Li4NbO12Te2Zr in P1; r2SCAN meta-GGA; bulk modulus K: 124 GPa
Cr(BF4)F in C2/c; r2SCAN+U; bulk modulus K: 13 GPa
ordered Mg0.5Cd0.5Se in Pmn21; r2SCAN+rVV10; bulk modulus K: 52 GPa
CuO24Ra8W3Y4 in I4/mmm; r2SCAN+U+rVV10; bulk modulus K: 136 GPa
Lu4CoGe8 in Pmm2; r2SCAN meta-GGA; bulk modulus K: 87 GPa
Ni7Si in Fm-3m; r2SCAN meta-GGA; bulk modulus K: 224 GPa
BaNiZn2 in Cmcm; r2SCAN meta-GGA; bulk modulus K: 50 GPa
HfOS in P213; r2SCAN+rVV10; bulk modulus K: 156 GPa
Co3Ga2V3 in Pn-3m; r2SCAN meta-GGA; bulk modulus K: 193 GPa
L12 AlTi3; r2SCAN meta-GGA; bulk modulus K: 109 GPa; vs lab value: AlTi3 (P63/mmc): bulk modulus 113 GPa
Al2Ba2H11Na in I4/mmm; r2SCAN meta-GGA; bulk modulus K: 30 GPa
L10 FePd; r2SCAN meta-GGA; bulk modulus K: 179 GPa